HfSn4S10 (#12), free-standing 2D crystal, N = 2 layers by DFT (LDA) (remark: doubtful: it includes the strain energy of another functional's geometry) → cleaving energy 0.4 J/m^2
Bi2Sb2S3TeSe2 (#8) by PET-OMAD-S+D3(BJ) (machine-learned potential) → Voigt–Reuss–Hill shear modulus 14.72 GPa, E_Hill 39.51 GPa, maximum phonon frequency at Γ (simulation cell) 289.2 cm⁻¹, ΔE_mix vs. Cm Bi2Sb2S3Te3 and Cm Bi2Sb2S3Se3 5.206 meV/atom, Poisson's ratio from the Hill-averaged bulk and shear moduli 0.342
Ti3Rh5 (#55), Hf replacing Ti (Hf_Ti) (12-fold site), doped with 16.7% hafnium by DFT (PBE) → a-axis length 5.451 Å, lattice parameter b 10.58 Å, lattice constant c 4.137 Å, mean distance between the dopant and its 12 nearest neighbours 2.830 Å, relative change in volume per atom 1.953 %
Ta2Nb2CN3 (P3m1) by PET-OMat-S (machine-learned potential) → bulk modulus 314 GPa
PrOCl (praseodymium oxychloride) (#129) by SevenNet-0 (machine-learned potential) → cell volume per atom 19 A^3/atom [expt.: volume 18.63 Å³/atom (diffraction)]
SnGeBi4Te8 (#8) by PET-OMat-S+D3(BJ) (machine-learned potential) → Voigt–Reuss–Hill shear modulus 17.20 GPa, E_Hill 45.48 GPa, Poisson's ratio from the Hill-averaged bulk and shear moduli 0.322
In3PAsSb (Cm) by vdW-DF → cell volume per atom 33 A^3/atom
corundum-type indium oxide(0001) (#167), 7.3 Å thick by HSE06@PBE → valence band maximum below the vacuum level 7.6 eV [expt.: In2O3 (Ia-3): ionisation energy 8.15 eV]
Cd5SSe4 (R3m) by Stillinger-Weber (force field) → Voigt–Reuss–Hill shear modulus 32.99 GPa, E_Hill 82.49 GPa, single-crystal elastic constant C11 101.7 GPa, single-crystal elastic constant C12 33.41 GPa, single-crystal elastic constant C13 29.87 GPa, single-crystal elastic constant C33 105.3 GPa
HfZrO4 (I41/a), neutral Hf vacancy, 24-atom cell by DFT (PBE) → total spin magnetic moment of the cell 4 μ_B, max. atomic spin moment ms 0.808 μ_B
InN (indium nitride) (#216), (110)-oriented surface, 16.1 Å thick by PBE+rVV10L → valence band maximum below the vacuum level 5.2 eV
NiPS (#198), Br replacing S (Br_S), substitution level 1/8 by TPSS → DOS within ~0.4 eV of EF 0.500 states/eV per atom
CdTe (cadmium telluride), slab model of the (110) surface, with a thickness of about 9 Å by DFT (r2SCAN) → valence band maximum below the vacuum level 5.5 eV
B20 manganese monogermanide(001), 7.0 Å thick by rSCAN (remark: doubtful: it includes the strain energy of another functional's geometry) → surface energy γ 1.2 J/m^2
TiVC2(110) (#123), 4.2 Å thick by DFT (r2SCAN) → WF 3.7 eV
CuCrS2 (copper chromium disulfide) (#160), (11-20)-oriented surface, 6.9 Å thick by DFT (PBEsol) → avg. NN distance rNN 2.227 Å, slab thickness between the outermost nuclei 5.541 Å, minimum nearest-neighbour distance 2.163 Å
K4ZnAs2(11-20) (#166), 14.2 Å thick by DFT (r2SCAN) → CBM depth below vacuum 2.2 eV
W2S3Se (#6), free-standing 2D crystal, 1 ML by DFT (LDA) → electron effective mass 0.26 m0
GaAlN2(11-20) (#156), 4.7 Å thick by HSE06@PBE → valence band maximum below the vacuum level 6.3 eV
Sr2ZrPbO6 (#225) by MACE-MPA-0+D3(BJ) (machine-learned potential) → enthalpy of formation -2.7 eV/atom
Sn2STe(11-20) (#166), 4.3 Å thick by hybrid DFT (HSE06) → calculated Eg (direct) 1.852 eV
InGaN2(100) (#31), 6.8 Å thick by DFT (PBEsol) → calculated Eg (direct) 0.922 eV [expt.: In0.5Ga0.5N (alloy, wurtzite, P63mc): band gap 1.75 eV (film, 295 K, optical absorption)]
CdZn3S4 (#215), In replacing Cd (In_Cd), substitution level 1/4 by DFT (PBEsol) → calculated maximum bandgap in the neighbourhood of the Fermi energy 1.551 eV, calculated HOMO-LUMO energy gap ΔEHL 0.000 eV [expt.: Cd0.25Zn0.75S (alloy, P63mc): band gap 3.2 eV (film, optical absorption)]
VO2(B) (C2/m), (001) surface, 18.5 Å film by revPBE → DOS within ~0.2 eV of EF 0.421 states/eV per atom, spin polarisation of the electronic states near the Fermi level 99.91 %, max. atomic spin moment ms 1.278 μ_B
Cs2Na2TeS (#99), Sb replacing S (Sb_S), substitution level 1/4 by PBE+D3(BJ) → total spin magnetic moment of the cell 0.999 μ_B, max. atomic spin moment ms 0.265 μ_B
SnSiTe, Ge substituting for Si in a sheet, 25% Ge by PW91 → WF 5.0 eV
CaMg3H8 (#71), neutral missing Mg atom (v_Mg) (site 2 of 2), 24-atom supercell by HSE06@PBE → calculated maximum bandgap in the neighbourhood of the Fermi energy 3.103 eV, calculated HOMO-LUMO energy gap ΔEHL 3.103 eV
Zr4S5O3 (#6) by DFT (PBEsol) → cell volume per atom 18 A^3/atom
B1 sodium fluoride by DFT (r2SCAN) → maximum phonon frequency at Γ (simulation cell) 297.9 cm⁻¹
TlBi2 (#191), Cd replacing Tl (Cd_Tl), substitution level 1/12 by SevenNet-l3i5 (machine-learned potential) → energy of substitution 0.1 eV
Pt2STe (#160), free-standing 2D crystal, N = 2 layers by DFT (LDA) → calculated E_gap 0.0 eV
Na2LiGaAs2 (Cmce), (110) surface, 9.2 Å film by DFT (LDA) → CBM depth below vacuum 3.5 eV